DFT results

compound & space group & system & theory & result & lab value \\
\hline
AlLiRb$_{2}$H$_{6}$ & Fm$\bar{3}$m & - & hybrid DFT (HSE06) & calculated direct band gap 3.779 eV & - \\
AsP & R$\bar{3}$m & two-dimensional crystal, 2 layers & BEEF-vdW & calculated direct band gap 1.926 eV & bulk P0.5As0.5 (alloy, Cmce): band gap 0.26 eV (absorption edge from polarised infrared reflection) \\
(110)-oriented PbSr$_{3}$Te$_{4}$ surface & P4/mmm & 16.4 Å film & hybrid DFT (HSE06) & calculated direct band gap 1.962 eV & - \\
Mg$_{8}$SiSn$_{3}$ & - & (111) thin film, about 12 Å thick, with Zn for the outermost Mg & hybrid DFT (HSE06) & calculated direct band gap 0.189 eV & - \\
ZnHgMgS$_{3}$ & Imm2 & - & DFT (r2SCAN) & calculated direct band gap 1.659 eV & - \\
(100)-oriented SnPbSe$_{2}$ surface & P4/nmm & 4.4 Å film & HISS & calculated direct band gap 2.142 eV & - \\
(010)-oriented SnZrSr$_{2}$O$_{6}$ surface & P2$_{1}$/c & 11.5 Å film & HISS & calculated direct band gap 5.095 eV & - \\
InBiSe2 & R-3m & (10-10) surface, 11.0 Å film & hybrid DFT (HSE06) & calculated direct band gap 0.561 eV & - \\
Sr2GeO4 & P21/m & (100) surface, 10.8 Å film & DFT-PBEsol & calculated direct band gap 3.309 eV & - \\
(11$\bar{2}$0)-oriented ZnCdBeTe$_{3}$ surface & P3m1 & 6.4 Å film & HSE12 & calculated direct band gap 2.881 eV & - \\
(010)-oriented Pt$_{3}$SSe$_{3}$Te$_{2}$ surface & Cm & 3.9 Å film & hybrid DFT (HSE06) & calculated direct band gap 1.712 eV & - \\
Sr2NH & R-3m & (11-20) surface, 13.2 Å film & hybrid DFT (HSE06) & calculated direct band gap 1.626 eV & - \\
Pt$_{2}$HfS$_{6}$ & R$\bar{3}$ & two-dimensional crystal, 1 layer & evGW0@r2SCAN & calculated direct band gap 3.353 eV & - \\
(100)-oriented BiCaLi surface & Pnma & 11.5 Å film & DFT (r2SCAN) & calculated direct band gap 0.784 eV & - \\
Pt3PdSe8 & R-3m & sheet, 1 layer & rVV10 & calculated direct band gap 1.077 eV & - \\
(100)-oriented VAgF$_{6}$ surface & C2/m & 7.8 Å film & hybrid DFT (HSE06) & calculated direct band gap 2.295 eV & - \\
CdSnBi2 & I-42d & (110) surface, 4.7 Å film & mBEEF & calculated direct band gap 0.608 eV & - \\
Zn$_{2}$Cd$_{3}$S$_{5}$ & - & (100) thin film, about 8 Å thick ({110} on the underlying cubic axes), with Te for the outermost S & DFT (LDA) & calculated direct band gap 1.098 eV & - \\
Ga3Al2SbN3As3 & P31m & (10-10) surface, 15.4 Å film & HSEsol & calculated direct band gap 0.845 eV & - \\
(010)-oriented Bi$_{3}$AsS$_{3}$ surface & P2$_{1}$/m & 4.1 Å film & hybrid DFT (HSE06) & calculated direct band gap 1.495 eV & - \\
KHSeO$_{3}$ & P$\bar{1}$ & - & HISS & calculated direct band gap 6.718 eV & - \\
Ga$_{2}$In$_{3}$P$_{2}$As$_{3}$ & Cm & - & HISS & calculated direct band gap 1.324 eV; harmonic average of the effective mass of holes over crystal directions 0.167 m_e & - \\
(010)-oriented CdMgSSe surface & Cm & 10.4 Å film & HISS & calculated direct band gap 3.534 eV & - \\
Cs$_{2}$SCl$_{4}$Br$_{2}$ & I4/mmm & - & HSE03 & calculated direct band gap 2.825 eV & - \\